DFT results

r²SCAN+rVV10 predicts that B1 rubidium chloride has a volume of 35.1 Å³/atom. Experimentally, it has a volume of 35.63 Å³/atom (diffraction).
r²SCAN+rVV10 gives a (001) slab of delta-Ni$_{3}$Ta (no spin) a surface energy of 2.78 J/m2.
DFT-r2SCAN predicts that CPd$_{16}$ [Im$\bar{3}$m, #229] has a volume of 14.5 Å³/atom.
DFT-r2SCAN gives orthorhombic CoMnSi [Pnma, #62] a volume of 12.0 Å³/atom. In experiments on it, the volume is 12.34 Å³/atom (diffraction).
r²SCAN+U predicts that orthorhombic calcium zirconate [Pnma, #62] has a net moment of 0.00 μB/atom.
DFT-HSE06 predicts that NaCu2NbS4 [Ama2] has a calculated least direct gap of 2.72 eV.
DFT-r2SCAN predicts that a (01$\bar{1}$2) slab of Co$_{8}$GaHf$_{3}$ [R3m, #160] (remark: on the HfGa side of (01−12), O next to Hf, H to Co and Hf) has a barrier to splitting adsorbed H2O in r2SCAN of 0.25 eV, a transition-state energy for splitting H2O in r2SCAN of -0.884 eV and an energy of H2O's fragments side by side in r2SCAN of -2.85 eV.
HSE06, as a correction to r²SCAN+rVV10 predicts that a (100) slab of Ga$_{2}$InN$_{3}$ [Cmc2$_{1}$, #36] (remark: from the mean of two faces 0.6 eV apart; about 0.6 eV more on a face of like energy) has an ionisation energy by HSE06 of 5.99 eV and an electron affinity by HSE06 at the most stable face of 3.66 eV.
vdW-DF3-opt2 gives lanthanum ditelluride (LaTe$_{2}$) [P$\bar{3}$m1, #164] a density of 5.61 g/cm³, an energy above competing phases of 452 meV/atom and a states at Fermi level of 1.06 per eV per atom. In experiments on LaTe2 (Fe2As structure, P4/nmm), the density is 6.82 g/cm³.
the study of a defect (r²SCAN+rVV10, against HSE06's band edges) predicts that beryllium in an interstitial position ($\mathrm{Be_{i}}$) in As$_{2}$Bi$_{4}$S$_{3}$ [P$\bar{3}$m1, #164] has a defect's formation energy in mid-gap, under the growth that favours it of 0.01 eV and an interstitial's formation energy in mid-gap, from its element of -1.71 eV.
r²SCAN+rVV10 predicts that a (001) slab of AsS$_{2}$ [C2/m, #12] has a semilocal electron affinity of 4.10 eV and a semilocal ionisation energy of 5.25 eV.
r²SCAN+rVV10 gives La$_{2}$OSc$_{2}$ [P4/mmm, #123] a shear modulus of 47 GPa and a Young's modulus of 113 GPa.